First-principles data

1. KSi₂N₃ (space group P2₁/c, No. 14): HSE06 computed minimum direct band gap 4.51 eV
2. La4NiMn3O12 (space group R-3): r2SCAN+U computed minimum direct band gap 0.75 eV
3. BiBO3 (space group P6322): HSE06+D3 computed minimum direct band gap 4.30 eV, density ρ 6.92 g/cm^3
4. LiCuAl₂Se₄ (space group Pc, No. 7): HSE06 computed minimum direct band gap 3.06 eV
5. MgNiO₂ (space group C2/m, No. 12): r2SCAN computed minimum direct band gap 2.62 eV
6. TlInP₂Se₆ (space group P-1, No. 2): HSE06 computed minimum direct band gap 2.43 eV
7. La(CN2)Br (space group P21/m): HSE06 computed minimum direct band gap 4.70 eV
8. LiBaP₇ (space group P2₁3, No. 198): r2SCANh computed minimum direct band gap 3.11 eV, density ρ 2.52 g/cm^3, ΔE vs. competing phases 34 meV per atom
9. ordered MgTe₀.₅S₀.₅ (space group I-42d, No. 122): HSE06 computed minimum direct band gap 3.40 eV
10. YCuSe₂ (space group Pnma, No. 62): HSE06 computed minimum direct band gap 2.26 eV
11. HgTeS3 (space group Pnma): HSE06 computed minimum direct band gap 1.01 eV
12. AgMnCl₃ (space group P6₃22, No. 182): r2SCAN+rVV10 computed minimum direct band gap 2.83 eV
13. BaPbZr₂O₆ (space group R3, No. 146): HSE06 computed minimum direct band gap 5.08 eV, density ρ 7.05 g/cm^3, ΔE vs. competing phases 27 meV per atom
14. RbNbMo₂Te₃ (space group P2₁/m, No. 11): HSE06 computed minimum direct band gap 0.43 eV
15. silver sulphide (space group R-3m, No. 166): HSE06 computed minimum direct band gap 2.07 eV [expt.: Ag2S (monoclinic, P21/c): band gap 1.0 eV]
16. Cs₂Cu₂HfTe₄ (space group C222, No. 21): HSE06 computed minimum direct band gap 2.47 eV
17. LiLu₂TaO₆ (space group R3, No. 146): r2SCANh computed minimum direct band gap 5.64 eV, density ρ 8.59 g/cm^3
18. Cu₃SbS₄ (space group Pmn2₁, No. 31): HSEsol computed minimum direct band gap 0.79 eV, computed electronic band gap Eg with SOC included 0.79 eV, density ρ 4.82 g/cm^3, ΔE vs. competing phases -28 meV per atom [expt.: Cu3SbS4 (famatinite, I-42m): band gap 0.74 eV (298 K), density 4.687 g/cm³ (299 K, X-ray density)]
19. CaCd2As2 (space group P-3m1): HSEsol computed minimum direct band gap 0.97 eV, density ρ 5.86 g/cm^3, ΔE vs. competing phases -96 meV per atom [expt.: density 5.74 g/cm³ (CaAl2Si2 type, X-ray density, X-ray diffraction)]
20. rhombohedral double perovskite lanthanum nickel manganite: PBE computed minimum direct band gap 1.02 eV
21. CrV₃AsSe₃ (space group Pm, No. 6): HSE06 computed minimum direct band gap 1.21 eV
22. CsNa₂Pb₂Cl₇ (space group I4/mmm, No. 139): HSE06 computed minimum direct band gap 3.00 eV
23. silver cobalt oxide (space group P6₃/mmc, No. 194): r2SCAN+U computed minimum direct band gap 2.39 eV
24. Ga2Te5 (space group I4/m): HSE06 computed minimum direct band gap 1.61 eV [expt.: Ga2Te5 (I4/m): smallest direct gap 1.36 eV (film, optical absorption corrected for scattering)]
25. ordered RbHg₀.₅Zn₀.₅F₃ (space group Fm-3m, No. 225): PBE0 computed minimum direct band gap 4.51 eV, density ρ 5.60 g/cm^3, ΔE vs. competing phases -3 meV per atom
26. Mg2SnSiP4 (space group I-42m): r2SCANh computed minimum direct band gap 1.46 eV, density ρ 2.93 g/cm^3, ΔE vs. competing phases 43 meV per atom
27. RbCuHgS₂ (space group I-4m2, No. 119): HSE06 computed minimum direct band gap 1.58 eV
28. PdPt₂I₆ (space group Pnnm, No. 58): HSE06 computed minimum direct band gap 1.63 eV
29. Zn₂NI (space group I-42d, No. 122): r2SCAN computed minimum direct band gap 2.24 eV
30. CsMgPdF₅ (space group Cmcm, No. 63): r2SCAN+rVV10 computed minimum direct band gap 2.09 eV
31. Na₃YZnS₄ (space group R3m, No. 160): HSE06 computed minimum direct band gap 2.87 eV
32. RaBaTi₂Se₆ (space group P3m1, No. 156): HSEsol computed minimum direct band gap 0.29 eV, density ρ 6.00 g/cm^3, ΔE vs. competing phases -2 meV per atom